Computed values

In the lab, Li4WO5 (P-1) shows an optical gap of 4.12 eV (powder, absorption onset in UV-Vis diffuse reflectance). According to HSE06, Li4WO5 (space group P-1) has a calculated direct band gap of 5.11 eV. At the r²SCAN level, Heusler MgPd2Sb shows an occupied Pd d-state mismatch relative to copper of 0.28 eV. At the r²SCAN level, Mn9Cu2Al5 (space group I4/mmm, no. 139) shows an E_f of -0.2 eV atom⁻¹. At the r²SCAN level, OsTe2 (space group Pa-3) (no spin) shows a mass density of 11.07 g/cc, an energy of cohesion of 4.35 eV atom⁻¹ and a D(EF) of 0.015 per eV per atom. According to r²SCAN, EuCuSb (space group P63/mmc, no. 194) has a shear modulus of 37.4 GPa and a Young's modulus (Y) of 92 GPa. According to r²SCAN, W2Fe3Si (space group P63/mmc, no. 194) (spin polarisation off) has an E_f of 0.1 eV atom⁻¹. At the r²SCAN level, Cu3PS4 (space group I-42m, no. 121) shows a mass density of 4.23 g/cc, an E_compound − E_competing phases of 6 meV atom⁻¹ and an energy of cohesion of 3.73 eV atom⁻¹. At the GGA-PBE level, Na2LiPt3 (space group P63/mmc, no. 194) shows an E_f of -0.4 eV atom⁻¹.